Calculations on BaMoAs2O8 (space group C2/m) with MS2 yield a largest atomic spin magnetic moment of 1.644 Bohr magnetons.
Calculations on HgCdS2 (space group P63mc) with HSE06 hybrid DFT yield a calculated largest spacing between adjacent energy levels near the Fermi level of 1.193 eV and a calculated ε(lowest unoccupied) − ε(highest occupied) of 1.193 eV.
Calculations on ordered Mg0.5Cd0.5SiAs2 (space group I-4) with PET-MAD-S 1.6 (machine-learned potential) yield a Hill-averaged shear modulus G_H of 32.46 GPa, a Young's modulus E in the Hill approximation of 82.84 GPa, an ω_max(Γ) of the simulation cell of 384.1 cm^-1, an energy of mixing ΔE_mix (reference states: MgSiAs2 and CdSiAs2, both in space group I-42d) of 1.345 meV/atom, an isotropic Poisson ratio (VRH) of 0.276 and a v_L (polycrystal) of 4.932 km s⁻¹.
With r2SCAN meta-GGA, we obtain for the (110) surface of γ-TiAl (space group P4/mmm) (6.0 Å film) a DOS within ~0.2 eV of E_F of 1.148 states/eV per atom.
When CoSi2 (Fm-3m) is measured, the work function is 4.77 eV (photoemission in ultrahigh vacuum). With PW91, we obtain for the (110) surface of CaF2-type CoSi2 (15.0 Å thick film) a workfunction of 4.9 eV.
With DFT (PBE), we obtain for the (11-20) surface of Ba2PCl (space group R-3m) (6.9 Å thick film) an EA of 1.6 eV.
With DFT (PBEsol), we obtain for the (11-20) surface of ordered Sn0.5Ge0.5Se0.5Te0.5 (space group R3m) (8.4 Å thick film) an EA of 4.1 eV.
Calculations on the (110) surface of VCo2Al (space group Fm-3m) (8.0 Å film) with r2SCAN meta-GGA (remark: doubtful) yield a workfunction of 4.7 eV.
Calculations on the (11-20) surface of Pb2STe (space group R-3m) (6.7 Å film) with DFT-LDA (remark: doubtful: it includes the strain energy of another functional's geometry) yield a specific surface energy of 0.7 J/m².
With RPBE, we obtain for the (001) surface of TaSi2 (space group I4/mmm) (4.1 Å thick film) a DOS within ~0.2 eV of E_F of 0.768 states/eV per atom.
In the lab, Si3N4 (amorphous) shows an electron affinity of 2.1 eV. With WC, we obtain for the (0001) surface of β-Si3N4 (5.8 Å thick film) an EA of 3.9 eV.
With DFT (PBE), we obtain for the (001) surface of rock-salt InN (space group Fm-3m) (20.9 Å film) (remark: doubtful) a workfunction of 4.2 eV.